Calculated properties

triclinic C₂₄H₁₂Br₂O₆ in P1̄ / r2SCAN+rVV10 / volume: 11.1 Å³ per atom; vs measured: volume = 11.56 Å³/atom (200 K, diffraction)
Fe17O18 in P-1 / r2SCAN+U / volume: 10.3 Å³ per atom